Computed values

crystal, symmetry, case, measured, theory, remark, calculated band gap [eV]
rhombohedral RbLaS2, #166, -, "RbLaS2 (R-3m): band gap = 3.84 eV (doped, band edge in photoluminescence excitation)", LDA, -, 2.43
wurtzite AlN, P63mc, -, "band gap = 6.2 eV (wurtzite, 300 K, direct)", r²SCAN+rVV10, -, 4.92
YScInN3, I4mm, -, -, PBEsol, -, 0.56
tetragonal GaBP2, #115, -, -, GW (G₀W₀@PBE), -, 1.10
B1 magnesium selenide, -, pressurized to 3 GPa, "MgSe (zinc blende, F-43m) at ambient pressure: band gap = 4.05 eV (300 K)", HSE06, -, 2.78
zinc blende aluminum arsenide, -, under uniaxial strain of -1% in the [111] direction, "unstrained AlAs (zinc blende, F-43m): band gap = 2.2 eV (300 K)", HSE06@PBE, -, 2.01
6H-silicon carbide, #186, under uniaxial strain of -1.5% in the [0001] direction, "unstrained SiC (6H, P63mc): band gap = 2.86 eV (300 K)", r²SCAN, -, 2.33
rock-salt SrSe, Fm-3m, at 8 GPa, "SrSe (NaCl type, Fm-3m) at ambient pressure: band gap = 3.81 eV (single crystal, 2 K, indirect, X conduction band to Γ valence band)", GW (G₀W₀@PBE), -, 3.00
rhombohedral potassium niobate, #160, under biaxial strain of -2.25% in the (0001) plane, -, HSE06@PBE, -, 3.86
cubic aluminum phosphide, -, under uniaxial strain of +1% in the [111] direction, "unstrained AlP (zinc blende, F-43m): band gap = 2.43 eV (298 K)", B3LYP, -, 2.94
β-nickel monoaluminide, -, -, "band gap = 0 eV (CsCl structure, metallic, no gap)", vdW-DF, -, 0.00
rock-salt HfC, Fm-3m, +4.5% shear strain between [001] and [110], -, LDA, -, 0.00
tetragonal ordered Sc0.5Al0.5N, #115, "(001) biaxial strain, ε∥ = -2.4%, ε⊥ = 0", -, GW (G₀W₀@PBE), "doubtful: the pseudopotential, basis or grid may have caused an error", 3.21
rhombohedral ordered Hg0.5Mg0.5S, #160, -, -, LDA, -, 0.62
rhombohedral yttrium oxyfluoride, #166, pressurized to 2.5 GPa, YOF (R-3m) at ambient pressure: band gap = 7.2 eV (powder), HSE06, -, 6.77
NaCl-type barium sulfide, -, "(111) biaxial strain, ε∥ = +1.5%, ε⊥ = 0", "unstrained BaS (rock salt, Fm-3m): band gap = 3.8 eV", PBE0, -, 3.98